DFT results

HSE06 gives rhombohedral BiS3Sc (space group R3c) (-1% biaxial strain in the (0001) plane) a volume of 23.7 Å³/atom.
SCAN+rVV10 gives monoclinic C10H16N2O3S4 (space group C2/c) a volume of 9.9 Å³/atom. In experiments on C10H16N2O3S4 (C2/c), the volume is 11.05 Å³/atom (300 K, diffraction).
r2SCAN gives A15 Nb3Si (space group Pm-3n) (-2.4% biaxial strain in the (111) plane) a volume of 16.1 Å³/atom. When unstrained Nb3Si (Pm-3m) is measured, the volume is 18.79 Å³/atom (diffraction).
PBEsol predicts that YPd4Cu2Si (space group R-3m) (+1.5% biaxial strain in the (0001) plane) has a volume of 15.1 Å³/atom.
PET-OMat-S (machine-learned potential) gives MgPd4Cu4 (space group I4/mmm) a volume of 13.9 Å³/atom.
LDA gives rhombohedral PoSe2 (space group R-3m) a volume of 27.2 Å³/atom.
PBEsol gives Ta2Ir5RuC4 (space group I4/mmm) a volume of 11.6 Å³/atom.
PBEsol gives orthorhombic NiOS2Sr (space group Cmcm) a volume of 16.5 Å³/atom.
r2SCAN gives tetragonal GaPt6Ta (space group P4/mmm) a volume of 15.4 Å³/atom.
PBEsol predicts that Zr2AuGa3 (space group R-3m) (-1.2% biaxial strain in the (11-20) plane) has a volume of 16.8 Å³/atom.
r2SCAN gives orthorhombic Ga4InP4Sb (space group Imm2) (-2% biaxial strain in the (001) plane) a volume of 22.2 Å³/atom.
HSE06+D3(BJ) gives rhombohedral CS14 (space group R-3m) a volume of 24.8 Å³/atom. When it is measured, the volume is 25.30 Å³/atom (diffraction).
LDA predicts that orthorhombic CTe2 (space group Cmce) (remark: doubtful: it relaxed to a cell whose proportions differ from the given one's by over 8%) has a volume of 27.7 Å³/atom.
r2SCAN predicts that tetragonal Fe2Ni9Pb (space group P4/mmm) has a volume of 11.7 Å³/atom.
r2SCAN gives trigonal Cd3SeTe2 (space group P-3m1) a volume of 26.4 Å³/atom.
rSCAN predicts that B2 RhTi (space group Pm-3m) has a volume of 14.8 Å³/atom. When RhTi (P4/mmm) is measured, the volume is 14.95 Å³/atom (diffraction).
r2SCAN predicts that Zr2Si (space group P4/nmm) has a volume of 19.6 Å³/atom. In the lab, Zr2Si (I4/mcm) shows a volume of 19.39 Å³/atom (diffraction).
PBEsol gives VRuCoAg (space group Pmmm) (remark: doubtful) a volume of 13.1 Å³/atom.
HSE06 predicts that monoclinic LaO6Pb2Ta (space group C2/m) has a volume of 15.6 Å³/atom.
rVV10 predicts that monoclinic SbScSe3 (space group P21/m) (-0.8% biaxial strain in the (001) plane) has a volume of 26.9 Å³/atom.
PET-OMat-S (machine-learned potential) gives orthorhombic BaO6Ru2Sr (space group Imm2) (+0.75% uniaxial strain along [001]) a volume of 12.9 Å³/atom.
MACE-MPA-0 (machine-learned potential) predicts that tetragonal GdGeSiZn2 (space group P4/mmm) has a volume of 18.4 Å³/atom.
PET-OMat-S (machine-learned potential) predicts that orthorhombic F8InLi2Ni (space group Cmmm) (at 9 GPa) has a volume of 10.4 Å³/atom.
rVV10 gives tetragonal CS2 (space group P42/mnm) a volume of 25.8 Å³/atom.